We ran SOGGA on La2CuP2O (C2/m) (-0.5% biaxial strain in the (001) plane) and found that its calculated bandgap energy is 0.00 eV.
We ran DFT (LDA) on TiFe$_2$In (P4/mmm) (spins up-down-up-down) and found that its calculated bandgap energy is 0.00 eV.
We ran WC on CaAgZnSi$_2$ (I$\bar{4}$m2) and found that its calculated bandgap energy is 0.00 eV.
We ran WC on Hf2CrZn (P4/mmm) and found that its calculated bandgap energy is 0.00 eV.
We ran DFT-r2SCAN on Ba$_2$SiGeTe$_6$ (P$\bar{1}$) (P-1 order with 100% unlike pairs) and found that its calculated bandgap energy is 1.06 eV.
When Ta$_2$Pd$_2$AlIn (P$\bar{4}$m2) is calculated with DFT-HSE06, the calculated bandgap energy is 0.59 eV.
We ran M06-SX on SrGeS$_2$ (P4/mmm) and found that its calculated bandgap energy is 1.54 eV.
We ran DFT-HSE06 on Zr$_2$AlC MAX phase and found that its calculated bandgap energy is 0.00 eV.
We ran PBEsol+D3(BJ) on SnSeO$_5$ (C2/c) (at 6 GPa) and found that its calculated bandgap energy is 2.16 eV.
We ran DFT-PBEsol on Cd$_2$SnGeP$_4$ (Fmm2) and found that its calculated bandgap energy is 0.00 eV.
When BaTa$_2$S$_6$ (C2/m) (+1% biaxial strain in the (100) plane) is calculated with mTASK, the calculated bandgap energy is 1.88 eV.
We ran rSCAN on BaSrZr$_2$O$_6$ (Imm2) (-2% uniaxial strain along [100]) and found that its calculated bandgap energy is 4.00 eV.
We ran PBEsol+DMFT on TiTe2 (C2/m) and found that its calculated bandgap energy is 0.00 eV. Experimentally, TiTe2 (P-3m1) has a band gap of 0 eV (metallic, no gap).
When Ti$_2$Cu$_3$ (P4/nmm) (+1.2% biaxial strain in the (001) plane) is calculated with PBEsol+DMFT, the calculated bandgap energy is 0.00 eV.
When Sr$_4$In$_2$Zn$_6$Sn$_3$Ge$_5$ (Fmm2) (+1.5% biaxial strain in the (001) plane, other dimensions held) is calculated with HISS, the calculated bandgap energy is 0.00 eV.
When CsHgN$_3$O$_6$ (R3) (-4.5% biaxial strain in the (0001) plane) is calculated with DFT-r2SCAN (remark: doubtful: two programs disagree under PBEsol), the calculated bandgap energy is 1.73 eV.